Simulation summary

wolframite-type O$_4$WZn
functional: r2SCANh
bulk modulus: 164 GPa
measured: bulk modulus 153 GPa (ultrasonic velocities)

perovskite EuMnO$_3$
functional: DFT (PBE)
bulk modulus: 157 GPa
measured: bulk modulus 185 GPa (orthorhombic, 298 K, Birch-Murnaghan fit, K0' free, high-pressure synchrotron XRD)

C16 Al$_2$Cu
functional: DFT (PBEsol)
bulk modulus: 110 GPa
measured: bulk modulus 113.4 GPa (4.2 K, ultrasonic pulse-echo)

tetragonal GeO$_2$
functional: revPBE
bulk modulus: 187 GPa
measured: bulk modulus 247 GPa (powder, diamond-anvil X-ray diffraction)

Tb3Fe5O12 in Ia-3d
functional: PBEsol, Reuss's bound at 300 K, on the crystal relaxed again in that
bulk modulus: 156 GPa

rhombohedral Bi in R-3m
functional: BLYP, Reuss's bound, as under hydrostatic pressure
bulk modulus: 8 GPa
measured: bulk modulus 31.3 GPa (cast)

monoclinic LaO$_4$P in P2$_1$/c
functional: r2SCAN meta-GGA
bulk modulus: 117 GPa
measured: bulk modulus 99 GPa (monazite)

Cr in Im-3m
functional: BEEF-vdW
bulk modulus: 156 GPa
measured: bulk modulus 200 GPa (bcc, powder, 300 K, XRD compression curve in DAC)

CoSb3 in Im-3
functional: revPBE+D3
bulk modulus: 98 GPa
measured: bulk modulus 81 GPa (skutterudite)

orthorhombic BaV$_2$O$_6$·H$_2$O in P2$_1$2$_1$2$_1$
functional: r2SCAN0
bulk modulus: 35 GPa

Be2C in Fm-3m
functional: rVV10
bulk modulus: 199 GPa

perovskite F$_3$KNi
functional: BLYP
bulk modulus: 71 GPa
measured: bulk modulus 85.07 GPa (cubic perovskite, 298 K, adiabatic, from single-crystal elastic constants, ultrasonic pulse)

α-NiS in P6$_3$/mmc
functional: PBE+U
bulk modulus: 93 GPa
measured: bulk modulus 156 GPa (NiAs type, isothermal, powder XRD)

Be in P63/mmc
functional: PBE+D3
bulk modulus: 134 GPa
measured: bulk modulus 120.4 GPa (300 K)

zinc-blende AlSb
functional: vdW-DF-cx
bulk modulus: 54 GPa
measured: bulk modulus 59.3 GPa (sphalerite, 300 K, from elastic constants, ultrasonic wave propagation)

sursassite Al$_3$H$_3$Mn$_2$O$_{14}$Si$_3$
functional: optB88-vdW
bulk modulus: 137 GPa